Calculated properties

Within HSE06@PBE, a nanosheet of r-BN in R3m (4-layer slab) is found to have a computed minimum vertical band gap of 5.740 eV. Experimentally, BN (hexagonal (h-BN), P63/mmc) has a smallest direct gap of 6.45 eV (film, doped, 300 K, photocurrent excitation spectroscopy). Sn2GeSe6 in P-31m was studied in r2SCAN+D3(BJ), where its cell parameter a equals 6.497 Å, its cell parameter along the c axis equals 6.216 Å, its mass density equals 5.728 g/cm^3, its mean nearest-neighbour distance equals 2.607 Å and its mean spacing of neighbouring layers equals 6.216 Å. Within GGA-PBE, the (010) surface of ordered Ba₀.₅Sr₀.₅ in Cmmm (6.7 Å thick) is found to have a computed energy band gap of 0.00 eV. Within rev-vdW-DF2, a sheet of SnSSe in P63mc (4 layers) (remark: doubtful) is found to have an E_vac − E_VBM of 6.60 eV. A neutral Si antisite on the W site in ordered W₀.₅Mo₀.₅Si₂ in C2/m (36-atom supercell) was studied in GGA-PBEsol, where its DOS near E_F (about ±0.4 eV) equals 0.253 states/eV per atom. thortveitite-type Cd₂V₂O₇ was studied in LDA, where its mass density equals 4.947 g/cm^3, its mean nearest-neighbour distance equals 1.787 Å, its cell parameter a equals 6.837 Å, its lattice parameter b equals 8.889 Å, its cell parameter along the c axis equals 4.967 Å and its conventional-cell β equals 102.7 deg. In the lab, Cd2V2O7 (C2/m) shows a = 7.088, b = 9.091, c = 4.963 Å (on the paper's own axes). A neutral Ta antisite on the Mo site in TaWMoN₃ in R3 (24-atom supercell) was studied in revTPSS, where its DOS near E_F (about ±0.4 eV) equals 0.434 states/eV per atom. NaTaO₃ in R3̄ was studied in GGA-PBEsol, where its average high-frequency dielectric constant equals 3.738, its directionally averaged long-wavelength refractive index equals 1.933 and its double refraction (n_e − n_o) equals -0.346.